* HgCrO(PO4) (C2/c): r2SCAN+U theoretical bandgap energy 1.9 eV
* tetragonal ReAlGe (I4mm, no. 107): HSE06 theoretical bandgap energy 0.6 eV
* monoclinic SrCa<sub>3</sub>Hf<sub>4</sub>O<sub>12</sub> (Pm, no. 6): r2SCAN theoretical bandgap energy 5.0 eV
* α-TeO2 (P41212): HSE06 theoretical bandgap energy 4.2 eV [experiment: band gap = 3.69 eV (powder, 295 K, diffuse reflectance)]
* G-phase Nb<sub>6</sub>Co<sub>16</sub>Ge<sub>7</sub>: r2SCAN theoretical bandgap energy 0.0 eV
* triclinic Ti<sub>3</sub>MoGa<sub>2</sub> (P1, no. 1), spin-restricted: r2SCAN theoretical bandgap energy 0.0 eV
* cubic Hf<sub>3</sub>SiO<sub>8</sub> (P-43m, no. 215): r2SCAN0 theoretical bandgap energy 7.2 eV
* MnGeO<sub>3</sub> perovskite: HSE06 theoretical bandgap energy 2.8 eV
* NaPbScO4 (Pmc21): HSE06 theoretical bandgap energy 2.8 eV
* chalcopyrite BeGeAs<sub>2</sub>: HSE06 theoretical bandgap energy 1.3 eV
* orthorhombic MgZr<sub>2</sub>O<sub>5</sub> (Cmcm, no. 63): HSE06 theoretical bandgap energy 6.0 eV
* hexagonal V<sub>2</sub>PdC (P6<sub>3</sub>/mmc, no. 194): r2SCAN theoretical bandgap energy 0.0 eV
* hexagonal Zr<sub>5</sub>Sn<sub>3</sub>O (P6<sub>3</sub>/mcm, no. 193): PBEsol theoretical bandgap energy 0.0 eV
* monoclinic Ca<sub>2</sub>V<sub>3</sub>O<sub>8</sub> (C2/m, no. 12): r2SCAN+U theoretical bandgap energy 1.0 eV
* tetragonal K<sub>2</sub>MgSiSe<sub>4</sub> (I-42m, no. 121): HSEsol theoretical bandgap energy 3.7 eV
* Al2Se2S (Imm2): DD-r2SCANH with spin-orbit coupling theoretical bandgap energy 3.9 eV